DFT results

According to DD-r2SCANH with spin-orbit coupling, AlInSb$_2$ (P$\bar{4}$m2, tetragonal) has a computed electronic band gap of 1.14 eV.
At the HSE06+D3 level, CeClS (Pbca, orthorhombic) shows a computed electronic band gap of 3.00 eV.
According to PBEsol, CRe$_2$SiY (Pnma, orthorhombic) has a computed electronic band gap of 0.00 eV.
According to HSE06, silver thioaluminate (P3m1, trigonal) has a computed electronic band gap of 2.85 eV. Experiment gives AgAlS2 (I-42d) a band gap of 3.19 eV (single crystal, 300 K, thermoreflectance).
According to r2SCAN, Cu$_3$NbSTe$_3$ (R3m, rhombohedral) has a computed electronic band gap of 1.05 eV.
According to r2SCAN, monoclinic zinc tungsten oxide has a computed electronic band gap of 3.29 eV.
At the r2SCAN+rVV10 level, AgO$_4$P (C2/c, monoclinic) shows a computed electronic band gap of 1.30 eV.
At the r2SCAN+U level, 2H-silver cobaltite shows a computed electronic band gap of 1.74 eV.